DFT results

Within r2SCAN, GaIr4Y2Ge3 in P-4m2, #115 is found to have a cell parameter a of 4.162 angstrom and a cell length c of 10.22 angstrom. The point defect Ge_Ga in GaCd2AgSe4 in Pm, #6 (on 1 of 4 sublattice sites) was studied in r2SCAN, where its cell parameter a equals 6.939 angstrom, its lattice parameter b equals 4.309 angstrom, its cell length c equals 7.319 angstrom, its mean dopant–neighbour distance over the 4 closest atoms equals 2.696 angstrom and its relative change in volume per atom equals 0.439 %. Within r2SCAN, Sn2AuRh in P-3m1, #164 is found to have a cell parameter a of 4.157 angstrom, a cell length c of 5.517 angstrom, a density of 10.80 g/cm³, a mean NN distance of 2.711 angstrom and a shortest interatomic distance of 2.696 angstrom. NaAlSe2 in I-42d was studied in HSE06, where its cell parameter a equals 6.572 angstrom, its cell length c equals 9.797 angstrom, its density equals 3.263 g/cm³, its mean NN distance equals 2.519 angstrom and its shortest interatomic distance equals 2.391 angstrom. Within r2SCAN, InRu3Nb2 in P4/mmm, #123 is found to have a cell parameter a of 3.185 angstrom, a cell length c of 9.475 angstrom, a density of 10.43 g/cm³, a mean NN distance of 2.716 angstrom and a shortest interatomic distance of 2.680 angstrom. The point defect Hg_Sb in SnSb2Te4 in R-3m, #166 (on 1 of 8 sublattice sites) was studied in r2SCAN+rVV10, where its cell parameter a equals 4.321 angstrom, its cell length c equals 41.72 angstrom, its mean dopant–neighbour distance over the 6 closest atoms equals 3.223 angstrom and its relative change in volume per atom equals -1.416 %. Within r2SCAN, O substituting for N (site 1 of 8) in InGa5Al2N8 in Cm (1 in 16) is found to have a cell parameter a of 21.66 angstrom, a lattice parameter b of 3.209 angstrom, a cell length c of 5.585 angstrom, a mean dopant–neighbour distance over the 4 closest atoms of 2.046 angstrom and a relative change in volume per atom of 0.995 %. Zn substituting for Ag (next to 6 Ag, 4 Au and 2 Pt) in PtAuAg2 in Pmm2 (1 in 16) was studied in r2SCAN, where its cell parameter a equals 2.837 angstrom, its lattice parameter b equals 4.092 angstrom, its cell length c equals 5.719 angstrom, its mean dopant–neighbour distance over the 12 closest atoms equals 2.838 angstrom and its relative change in volume per atom equals -0.590 %. Within r2SCAN, ZnAuPdSc in F-43m, #216 is found to have a cell parameter a of 6.420 angstrom. MnCs2Br6 in Fm-3m, #225 was studied in r2SCAN, where its cell parameter a equals 10.75 angstrom. Within PBEsol, the point defect Pt_Rh (site 2 of 2) in Co7Rh2Ru3 in P3m1, #156 (dopant: Pt, 12.5%) is found to have a cell parameter a of 2.603 angstrom, a cell length c of 24.26 angstrom, a mean dopant–neighbour distance over the 12 closest atoms of 2.597 angstrom and a relative change in volume per atom of 0.350 %. Within r2SCAN, the point defect In_Sn (next to 3 Se and 3 Te) in Sn2Pb4SeTe5 in P3m1, #156 (on 1 of 6 sublattice sites) is found to have a cell parameter a of 4.535 angstrom, a cell length c of 22.25 angstrom and a mean dopant–neighbour distance over the 6 closest atoms of 3.114 angstrom. Zn7Ru9Sb8 in Fm-3m, #225 was studied in r2SCAN, where its cell parameter a equals 11.90 angstrom. Experimentally, it has a = 11.906 Å (293 K, diffraction). Mo2TiGe6 in C222, #21 was studied in r2SCAN, where its cell parameter a equals 4.895 angstrom, its lattice parameter b equals 8.428 angstrom, its cell length c equals 6.661 angstrom, its density equals 8.164 g/cm³, its mean NN distance equals 2.618 angstrom and its Ge–neighbour distance averaged over the 10 closest atoms equals 2.742 angstrom. The point defect Lu_Mo in WC-type MoC (on 1 of 18 sublattice sites) was studied in r2SCAN, where its cell parameter a equals 2.932 angstrom, its cell length c equals 2.828 angstrom, its mean dopant–neighbour distance over the 6 closest atoms equals 2.318 angstrom and its relative change in volume per atom equals 1.853 %. PtZr4Si in P4/mcc, #124 was studied in r2SCAN, where its cell parameter a equals 6.646 angstrom, its cell length c equals 5.412 angstrom, its density equals 8.169 g/cm³, its mean NN distance equals 2.788 angstrom and its shortest interatomic distance equals 2.706 angstrom.